Computed values

NaCaCl3 (sodium calcium chloride) in R-3 by HSE => calculated least direct gap 6.91 eV
RbCO2F in P21/m by HSE => calculated least direct gap 7.08 eV
CsVN2 (cesium vanadium nitride) in Fd-3m by HSE => calculated least direct gap 1.28 eV, calculated band gap with spin-orbit coupling 1.25 eV
Cd2TeS in P-4m2 by HSE06+D3 => calculated least direct gap 1.44 eV, calculated band gap with spin-orbit coupling 1.21 eV, density 5.56 g/cm³, energy above competing phases 38 meV/atom
ScAsTe in Pnma by HSE => calculated least direct gap 0.58 eV, calculated band gap with spin-orbit coupling 0.47 eV
Sr2EuBiO6 in P21/c by r²SCAN => calculated least direct gap 0.66 eV
Bi2Zr2O7 in Fd-3m by HSE => calculated least direct gap 4.04 eV, density 7.74 g/cm³, energy above competing phases 78 meV/atom; vs expt.: Bi2Zr2O7 (defect fluorite, Fm-3m): band gap = 2.27 eV (powder, UV-Vis-NIR diffuse reflectance)
YAl2N3 (yttrium aluminum nitride) in Cmc2_1 by HSE => calculated least direct gap 3.55 eV
LiH3As2O7 in C2/m by HSE => calculated least direct gap 5.84 eV
Pt2Sc2O7 in Fd-3m by HSE => calculated least direct gap 4.06 eV
CsC2NS2O4F6 in C2/c by HSE06+D3 => calculated least direct gap 8.02 eV, density 2.59 g/cm³, energy above competing phases 226 meV/atom
KMnI3 (potassium manganese iodide) in Pnma by HSE => calculated least direct gap 3.88 eV, calculated band gap with spin-orbit coupling 3.64 eV, density 4.24 g/cm³, energy above competing phases 18 meV/atom